Calculated properties

As measured, BN (hexagonal (layered), P63/mmc) has a smallest direct gap of 6.42 eV (film, 300 K, photocurrent excitation spectroscopy). h-boron nitride [P63/mmc] (ε_[1-100] = +1.2%, uniaxial) was studied in GW (G0W0@PBE), where its computed smallest direct gap equals 5.051 eV.
Cd3Hg2Te5 [R3m] ((100) in-plane biaxial strain of +1%) was studied in GGA-PBE, where its energy relative to the unstrained cell equals 0.980 meV/atom and its mean in-plane stress, positive in tension equals 0.538 GPa.
Within rev-vdW-DF2, WMo3Te8 [Imm2] ((010) in-plane biaxial strain of -0.5%) is found to have a lattice constant a of 3.517 Å, a lattice constant b of 28.20 Å, a lattice constant c of 6.093 Å, a density of 8.200 g/cm³, a mean distance to the nearest neighbour of 2.729 Å and a shortest distance from Te to its first shell of neighbours of 2.728 Å.
Experiment gives unstrained Si3N4 (P31c) an optical gap of 5.6 eV (powder, diffuse reflectance edge). Within HSE, α-trisilicon tetranitride ((0001) in-plane biaxial strain of -1%) is found to have a computed smallest direct gap of 6.359 eV.
Within rev-vdW-DF2, W3MoS8 [Pmm2] is found to have a volume of 18 Å³ per atom.
Na2CuMnF6 [P4mm] was studied in PBE+U, where its lattice constant a equals 4.142 Å and its lattice constant c equals 8.181 Å.
MgZnO2 [Ima2] (ε_[010] = +2.25%, uniaxial) was studied in GGA-PBEsol, where its hole mass (harmonic mean over directions) equals 0.760 m_e, its energy relative to the unstrained cell equals 1.963 meV/atom and its uniaxial stress, positive in tension equals 2.389 GPa.
Experimentally, Mg (A3, P63/mmc) has a shear modulus of 17.3 GPa (298 K). Experimentally, Mg (hexagonal, P63/mmc) has a Young's modulus of 44.7 GPa (298 K). face-centered cubic magnesium metal was studied in GGA-PBEsol, where its density of states within about 0.2 eV of the Fermi level equals 0.470 states/eV per atom, its mean Fermi velocity equals 11.37 10⁵ m/s, its shear modulus (Hill average) equals 15.42 GPa, its Young's modulus (Hill average) equals 40.61 GPa, its elastic constant C11 equals 46.74 GPa and its elastic constant C12 equals 31.91 GPa.
As measured, InS (Pnnm) has a density of 5.18 g/cm³. Within GGA-PBEsol, InS (indium(II) sulfide) [Fm-3m] is found to have a density of 5.596 g/cm³, a mean distance to the nearest neighbour of 2.793 Å, a lattice constant a of 5.586 Å and a mean distance from the S site to its 6 nearest neighbours of 2.793 Å.
Within GGA-PBE, ZnCdCo4O8 [F-43m] is found to have a mean electron mass of 1.05 electron masses.
Experimentally, HfO2 (monoclinic, P21/c) has a formation enthalpy of -1144.7 kJ/mol (298 K). anatase HfO2 [I41/amd] was studied in LDA (remark: doubtful: it includes the strain energy of another functional's geometry), where its energy of formation equals -3.8 eV per atom.
Cd4P6ICl [C2] was studied in r²SCAN, where its computed band gap equals 1.5 eV.
Within LAK, Sr2AlSbO6 [Fm-3m] (+2.25% uniaxial strain along [110]) is found to have a hole mass (harmonic mean over directions) of 1.011 m_e, an energy relative to the unstrained cell of 5.129 meV/atom and a uniaxial stress, positive in tension of 6.342 GPa.
Experimentally, Ti (P63/mmc) has a volume of 17.66 Å³/atom (diffraction). Within GGA-PBE, fcc titanium is found to have a volume of 17 Å³ per atom.
Within HSE06@PBE, MgZnSSe [P3m1] is found to have a computed band gap of 2.6 eV.
Within GGA-PBE, CuNi [P4/nmm] is found to have a density of 8.905 g/cm³, a mean distance to the nearest neighbour of 2.491 Å, a lattice constant a of 2.522 Å, a lattice constant c of 7.166 Å and a mean distance from the Cu site to its 12 nearest neighbours of 2.546 Å.
Within LDA, PbSnSe2 [R-3m] is found to have an elastic constant C44 of 55.32 GPa, a Poisson's ratio (Hill average) of 0.249, a longitudinal speed of sound in a polycrystal of 3.741 km/s, a transverse speed of sound in a polycrystal of 2.164 km/s and an elastic Debye temperature of 240.3 K.
EuSrGd4O8 [Pmc21] was studied in PBE+U, where its energy of formation equals -3.6 eV per atom.
Within GGA-PBEsol, Cd3S2Se [P3m1] is found to have an energy of formation of -0.6 eV per atom.
Na4Au3 [Cmmm] was studied in GGA-PBEsol, where its lattice constant a equals 4.957 Å, its lattice constant b equals 20.01 Å, its lattice constant c equals 2.837 Å, its density equals 8.059 g/cm³, its mean distance to the nearest neighbour equals 2.837 Å and its shortest distance from Au to its first shell of neighbours equals 2.837 Å.
WMoO4 [P2/c] was studied in MACE-MPA-0 (machine-learned potential) (remark: doubtful: it relaxed to a cell whose proportions differ from the given one's by over 8%), where its bulk modulus equals 182 GPa.
KTlO2 [R-3m] was studied in PET-OMat-S (machine-learned potential), where its volume equals 16 Å³ per atom.
Within GGA-PBEsol, TlLi3Se2 [Cmme] is found to have an energy of formation of -0.7 eV per atom.
Within rVV10, W2MoReS8 [P3m1] (+3% shear, axes [1-100] and [0001]) is found to have a density of states within about 0.4 eV of the Fermi level of 0.315 states/eV per atom, an energy relative to the unstrained cell of 0.778 meV/atom and a shear stress of 0.428 GPa.